crystal & space group & system & theory & remark & highest optical phonon frequency at Γ [cm⁻¹] & experiment \\
\hline
Co$_3$PdNi$_4$ & C2/m, monoclinic & - & SevenNet-0 (machine-learned potential) & without LO-TO splitting & 260 & - \\
SnGeSSe & P2/m, monoclinic & - & MACE-MPA-0 (machine-learned potential) & without LO-TO splitting & 207 & - \\
ZrVN2 & P3m1 & - & PET-OMat-S (machine-learned potential) & without LO-TO splitting & 546 & - \\
Ag$_2$TiSe$_3$ & Cmc2$_1$, orthorhombic & - & MACE-MPA-0 (machine-learned potential) & without LO-TO splitting & 296 & - \\
Zr2Pt3 & Cmcm & - & PET-MAD-S 1.6 (machine-learned potential) & without LO-TO splitting & 210 & - \\
Mg$_3$Y$_3$PtCoAl & P$\bar{6}$, hexagonal & - & MACE-MPA-0 (machine-learned potential) & without LO-TO splitting & 250 & - \\
SrCaPt$_6$In$_4$ & P6/mmm, hexagonal & - & HSE06 hybrid DFT & without LO-TO splitting & 229 & - \\
AuHg2GaTe4 & I-4 & - & r2SCAN meta-GGA & without LO-TO splitting & 198 & - \\
TiAg$_2$Al & Fm$\bar{3}$m, cubic & - & EAM (force field) & without LO-TO splitting & 208 & - \\
ordered Hf$_3$Sn$_{0.5}$Si$_{0.5}$ & Pm$\bar{3}$, cubic & - & DFT (PBEsol) & without LO-TO splitting & 213 & - \\
powellite (CaMoO$_4$) & - & +2% biaxial strain parallel to (001) & DFT (PBEsol) & without LO-TO splitting & 868 & unstrained CaMoO4 (I41/a): highest zone-centre phonon = 879 cm⁻¹ (spontaneous Raman) \\
FeNi$_9$Pd$_2$ & P4/mmm, tetragonal & - & PET-OMat-S (machine-learned potential) & without LO-TO splitting & 276 & - \\
Rh$_7$In & Fm$\bar{3}$m, cubic & - & HSE06 hybrid DFT & without LO-TO splitting & 260 & - \\
Li$_2$Cd$_2$PSb & R3m, rhombohedral & - & PET-OMat-S (machine-learned potential) & without LO-TO splitting & 283 & - \\
C$_{10}$H$_{20}$N$_6$NiO$_8$S$_2$ & P$\bar{1}$, triclinic & at 2 GPa & MACE-MPA-0+D3(BJ) (machine-learned potential) & without LO-TO splitting & 3286 & - \\
Sn$_2$Pb$_{13}$Si & P3m1, trigonal & - & PET-OMat-S (machine-learned potential) & without LO-TO splitting & 234 & - \\
Pb$_3$ZnSe$_4$ & P$\bar{4}$3m, cubic & - & PET-OMat-S (machine-learned potential) & without LO-TO splitting & 153 & - \\
Ca$_2$Pt$_2$Ga & Immm, orthorhombic & - & DFT (PBEsol) & without LO-TO splitting & 227 & - \\
C10H8Br2Fe & P21 & at 1 GPa & r²SCAN+D3(BJ) & without LO-TO splitting & 3260 & C10H8Br2Fe (P21) at ambient pressure: highest zone-centre phonon = 3110 cm⁻¹ (powder, 295 K, FTIR in KBr pellet) \\
Ta$_2$RhNi$_8$ & C2/m, monoclinic & - & DFT (PBEsol) & without LO-TO splitting & 270 & - \\
Pb$_2$BeSTe$_2$ & I4/mmm, tetragonal & - & SevenNet-0 (machine-learned potential) & without LO-TO splitting & 588 & - \\
Ba3ZrTi2O9 & P-3m1 & - & DFT (PBEsol) & without LO-TO splitting & 773 & - \\
C$_{14}$H$_9$I & Pnma, orthorhombic & - & rVV10 & without LO-TO splitting & 3115 & - \\
MgNdNi$_2$P$_2$ & P$\bar{3}$m1, trigonal & - & r2SCAN meta-GGA & doubtful: it relaxed to a cell whose proportions differ from the given one's by over 8%; without LO-TO splitting & 353 & - \\
CoCuAl$_3$ & I4mm, tetragonal & - & PET-OMat-S (machine-learned potential) & doubtful: it relaxed to a cell whose proportions differ from the given one's by over 8%; without LO-TO splitting & 402 & - \\
Cd3Bi2S2Cl8 & C2/m & - & SevenNet-l3i5+D3(BJ) (machine-learned potential) & without LO-TO splitting & 336 & - \\
Co$_2$PdNi$_9$ & P4/mmm, tetragonal & - & EAM (force field) & without LO-TO splitting & 309 & - \\
BaIn$_3$ & Pm$\bar{3}$m, cubic & - & DFT-LDA & without LO-TO splitting & 127 & - \\
Ir$_3$CuN & Pm$\bar{3}$m, cubic & - & PET-OMat-S (machine-learned potential) & without LO-TO splitting & 317 & - \\
Au$_3$In$_4$Sn & P4mm, tetragonal & - & PET-OMat-S (machine-learned potential) & without LO-TO splitting & 122 & - \\
C$_{10}$H$_{18}$Br$_2$N$_4$S$_2$Sn & P$\bar{1}$, triclinic & at 3 GPa & PET-OMAD-S+D3(BJ) (machine-learned potential) & without LO-TO splitting & 3212 & - \\
TiCo$_3$Pd$_5$ & Imm2, orthorhombic & - & SevenNet-l3i5 (machine-learned potential) & without LO-TO splitting & 244 & - \\